Formula; Symmetry; Functional; c12 [GPa]; c44 [GPa]; Largest on-site spin moment [μB]; Polycrystalline Poisson's ratio ν (Hill average); Longitudinal wave velocity of the polycrystalline aggregate [km/s]; Shear sound speed (polycrystalline) [km/s]; observed
Co; Fm-3m; DFT-PBE; 189.7; 156.8; 1.687; 0.302; 6.367; 3.389; "C12 = 160 GPa (298 K), C44 = 92 GPa (298 K), Poisson's ratio = 0.337 (β (fcc), 298 K); Co (P63/mmc): longitudinal speed of sound = 5.73 km/s (polycrystal), transverse speed of sound = 3.04 km/s; Co (cubic close-packed (fcc), nanocrystalline, Fm-3m): ordered moment = 1.8 μB (film, 21.6 nm, for Co, 300 K, SQUID magnetometry)"
bcc iron; Im3̄m, #229; revPBE; 130.4; 84.73; 2.233; 0.312; 5.758; 3.010; C12 = 135 GPa (bcc), C44 = 116 GPa (α, 298 K), ordered moment = 2.2 μB (for Fe, neutron scattering), Poisson's ratio = 0.293 (bcc), longitudinal speed of sound = 5.84 km/s, transverse speed of sound = 3.11 km/s (polycrystal, 300 K)
nickel; Fm3̄m, #225; DFT-r2SCAN; 181.5; 146.1; 0.722; 0.296; 6.307; 3.395; C12 = 147.3 GPa (cubic, single crystal, 298 K), C44 = 124 GPa (298 K), ordered moment = 0.6 μB (fcc, for Ni, 0 K, neutron diffraction), Poisson's ratio = 0.304 (A1 (fcc)), longitudinal speed of sound = 5.6 km/s (isotropic), transverse speed of sound = 2960 m/s (from measured elastic properties)